Simulation summary

Ba3HgHf4O12 (I4/mmm)
functional: DFT-HSE06
cell volume per atom: 14.1 Å³/atom

LiCrTeS (I41md)
functional: DFT-PBE
E_f: -0.71 eV atom⁻¹

LaCF (C2/m, monoclinic)
functional: r2SCAN+rVV10
computed band gap E_g: 0.00 eV

TlMnF₆ (P1̄, triclinic)
functional: r2SCAN+U
E_f: -2.37 eV atom⁻¹

ScCu₂C₂ (P3̄m1, trigonal)
functional: DFT-r2SCAN
magnetization M: 0.00 μ_B/atom

angelellite (Fe4O3(AsO4)2) (P-1)
functional: r2SCAN+U
theoretical density: 4.78 g/cc
signed distance to the hull of all other phases (positive above): -1 meV atom⁻¹
measured: density 4.95 g/cm³ (angelellite, measured specific gravity, natural mineral with some Sb)

molybdenum(III) fluoride (P6̄2c, hexagonal)
functional: DFT-r2SCAN
E_f: -2.51 eV atom⁻¹

CaMgF₄ (I4₁/a, tetragonal)
functional: DFT-PBE
cell volume per atom: 13.0 Å³/atom

SrDyRh₂ (Fm3̄m, cubic)
functional: DFT-PBE
remark: 4f moments left out
magnetization M: 0.00 μ_B/atom

Ta₂Os₂Si (P3̄m1, trigonal)
functional: DFT-r2SCAN
theoretical density: 15.05 g/cc
E_coh: 7.68 eV atom⁻¹
N(E_F): 0.24 per eV per atom

Cr5V3O16 (P1)
functional: r2SCAN+U
E_f: -2.26 eV atom⁻¹

MgPd₃S₆ (C2/m, monoclinic)
functional: rev-vdW-DF2
E_f: -0.50 eV atom⁻¹

Li₆PdI₈ (Fm3̄m, cubic)
functional: DFT-r2SCAN
E_f: -1.12 eV atom⁻¹

Ta₃Te (Pm3̄n, cubic)
functional: DFT-PBE
cell volume per atom: 18.6 Å³/atom

K₃Au₃Sb₂ (R3̄m, rhombohedral)
functional: DFT-HSE06
computed E_g^dir: 1.56 eV
theoretical density: 6.28 g/cc
signed distance to the hull of all other phases (positive above): -78 meV atom⁻¹

strontium manganese trioxide (Pnma, orthorhombic)
functional: r2SCAN+U
cell volume per atom: 12.6 Å³/atom
measured: SrMnO3 (P63/mmc): volume 11.64 Å³/atom (diffraction)

calcium dodecaboride (Fm3̄m, cubic)
functional: DFT-PBE
E_f: -0.12 eV atom⁻¹

PdTa2S6 (C2/m)
functional: PBEsol, harmonic
PBEsol frequency of the lowest zone-center optical mode (imaginary given as negative): 74 cm⁻¹
GGA-PBEsol frequency of the top Gamma-point phonon excluding the LO shift: 413 cm⁻¹
lowest cell-doubling zone-boundary phonon frequency from PBEsol (imaginary frequencies given as negative): -8 cm⁻¹
maximum phonon frequency (PBEsol): 413 cm⁻¹

Li₂NiW₂O₈ (P1̄, triclinic)
functional: DFT-PBE
magnetization M: 0.00 μ_B/atom

Cs₃VI₂Br₃ (Cmcm, orthorhombic)
functional: r2SCAN+U
magnetization M: 0.00 μ_B/atom

Rb₂Sr(O₂)₂ (Ibam, orthorhombic)
functional: DFT-r2SCAN
computed band gap E_g: 3.04 eV

cobalt sesquioxide (Cm, monoclinic)
functional: r2SCAN+U
E_f: -0.96 eV atom⁻¹

aluminum rubidium sulfate (P3̄m1, trigonal)
functional: DFT-r2SCAN
E_f: -2.03 eV atom⁻¹

ZrFe₄Al₈ (I4/mmm, tetragonal)
functional: DFT-r2SCAN
E_f: -0.38 eV atom⁻¹